First-principles data

With r2SCAN+U, we obtain for FeLi2Br4 [Cmmm] a calculated E_g of 3.34 eV.
Calculations on Nb4B3C2 [Cmcm] with DFT (r2SCAN) yield a calculated E_g of 0.00 eV.
Calculations on SnZnCu2Te2Se2 [C2] with r2SCAN+rVV10 yield a calculated E_g of 0.07 eV.
Calculations on Na2BaSi2O6 [P21] with DFT (r2SCAN) yield a calculated E_g of 5.03 eV.
Calculations on ordered Mg0.4Hg0.2Zn0.4Se [I-4m2] with r2SCAN+rVV10 yield a calculated E_g of 1.41 eV.
With DFT (r2SCAN), we obtain for ordered CuGaSe0.5S1.5 [C2] a calculated E_g of 1.07 eV. As measured, CuGaSe0.5S1.5 (alloy, I-42d) has a band gap of 2.29 eV (experimental value quoted from Samanta).
With DFT (r2SCAN), we obtain for orthorhombic sodium azanide a calculated E_g of 2.40 eV.
With DFT (r2SCAN), we obtain for YPd2B2C [I4/mmm] a calculated E_g of 0.00 eV. Measurements on it find a band gap of 0 eV (a metal, no gap).